DFT results

[GW (G0W0 from r²SCAN)] HgAgSI in Pmma: calculated bandgap energy = 2.32 eV
[r2SCAN meta-GGA] Ba2HFBr2 in P-4m2: hole effective mass (harmonic mean over directions) = 1.935 m_0
[r2SCAN meta-GGA] Ga2Al2Ca2Ba in R-3m: electronic density of states near the Fermi level (within about 0.2 eV) = 0.467 states/eV per atom
[HSE06+D3] tellurite (TeO2), under uniaxial strain of +0.8% in the [001] direction: cell parameter a = 5.443 angstrom, cell length b = 5.590 angstrom, c-axis lattice parameter = 12.45 angstrom, ρ = 5.598 g/cm3, average nearest-neighbor distance = 1.892 angstrom, minimum first-shell coordination distance d_min of O = 1.889 angstrom [expt.: TeO2 (Pbca): a = 5.464, b = 5.607, c = 12.035 Å (diffraction, on the paper's own axes); unstrained TeO2 (tellurite, Pbca): density = 5.751 g/cm³ (298 K, X-ray cell volume)]